DFT results

With HSEsol, we obtain for Cr$_2$Ta$_3$ (No. 139) (lattice parameters set to Ta$_3$Mo$_2$ values) a theoretical band gap of 0.00 eV.

Calculations on Al$_2$O$_3$ (No. 194) (under an applied pressure of 4 GPa) with HSE06 yield a theoretical band gap of 6.35 eV. Measurements on Al2O3 (phase not stated) at ambient pressure find a band gap of 9.0 eV (bulk).

Calculations on AlTlCu$_2$Te$_4$ (No. 121) with HSE06 yield a theoretical band gap of 0.36 eV.

Calculations on GaCoFeCrC (No. 47) with PBEsol+DMFT yield a theoretical band gap of 0.00 eV.

Calculations on MnAgO$_2$ (No. 12) ((100) in-plane biaxial strain of +2%, no out-of-plane cell relaxation) with r2SCAN (remark: not the ground state) yield a theoretical band gap of 0.19 eV. Measurements on unstrained MnAgO2 (C2/m) find a band gap of 1.43 eV (powder, indirect optical transition).

Calculations on AlGa$_2$In$_2$P$_5$ (No. 160) with evGW0@r2SCAN yield a theoretical band gap of 1.95 eV.

With r2SCAN, we obtain for Al$_3$NiRu$_2$ (No. 65) a theoretical band gap of 0.00 eV.

Calculations on V$_2$MgO$_6$ (No. 12) with HSE06 (remark: doubtful: the cells may differ in a second way, such as a distortion that only some of them made, so their differences needn't come from the stated change) yield a theoretical band gap of 4.13 eV.

Calculations on In2PTe (P4/mmm) with HSE06 yield a theoretical band gap of 0.00 eV.

With DD-r2SCANH, we obtain for rhombohedral NbLiO$_3$ (No. 161) (ε$_{biax}$ = +0.5% in the (11-20) plane) a theoretical band gap of 5.82 eV. Measurements on unstrained NbLiO3 (R3c) find an optical gap of 3.8 eV (single crystal, approximate, absorption edge at 330 nm).

Calculations on L21 GaFe$_2$Mn (No. 225) with HSEsol (remark: not the ground state) yield a theoretical band gap of 0.00 eV.

With HSE06, we obtain for Cd4SbAsCl2 (I-4) a theoretical band gap of 1.21 eV.